GGA-PBEsol predicts that monoclinic AcLaLi4K2As4 (space group C2/m) (+1% biaxial strain in the (001) plane, other dimensions held) (remark: doubtful) has a static dielectric constant of 21.1. GGA-PBEsol gives tetragonal Zn3S2Te (space group I-4m2) (remark: doubtful) a static dielectric constant of 10.4. GGA-PBEsol predicts that orthorhombic Zn5MgSe6 (space group Pmm2) has a static dielectric constant of 9.8. r²SCAN gives monoclinic ScLuGe2O7 (space group C2) a static dielectric constant of 11.0. r2SCAN+D3(BJ) gives orthorhombic MgLi2I4 (space group Cmmm) (on the lattice of Li2CdI4) a static dielectric constant of 11.5. GGA-PBEsol gives SrB2O4 (space group Cccm) a static dielectric constant of 8.0. r²SCAN gives trigonal Zn2SrF6 (space group P-31m) (+2% uniaxial strain along [1-100], other dimensions held) a static dielectric constant of 7.5. GGA-PBEsol predicts that tetragonal barium indium oxide (Ba2In2O5) (space group I-42m) has a static dielectric constant of 16.2. r²SCAN gives cubic GaYF6 (space group Fm-3m) (-2% biaxial strain in the (001) plane) a static dielectric constant of 5.9. GGA-PBEsol gives rhombohedral ZnBeSeTe (space group R3m) (+4.5% uniaxial strain along [1-100], other dimensions held) (remark: doubtful) a static dielectric constant of 10.1. r²SCAN gives tetragonal perovskite strontium hafnium oxide (+1% biaxial strain in the (001) plane) a static dielectric constant of 44.2. As measured, unstrained SrHfO3 (orthorhombic perovskite, Pnma) has a static permittivity of 26.2 (300 K, parallel-plate capacitance). GAM gives SiO2 (space group I-42d) a static dielectric constant of 4.0. In the lab, SiO2 (amorphous, silica glass) shows a static permittivity of 3.8 (298 K). r2SCAN+D3(BJ) predicts that tetragonal CuYS2 (space group P-42_1m) has a static dielectric constant of 16.3. r2SCAN+D3(BJ)-ATM gives trigonal TiCsO6Cl (space group P312) a static dielectric constant of 12.3. GGA-PBEsol predicts that CdIn2PbCl6 (space group R3) has a static dielectric constant of 19.9. GGA-PBEsol gives Al2CO (space group R-3m) (remark: doubtful) a static dielectric constant of 15.1.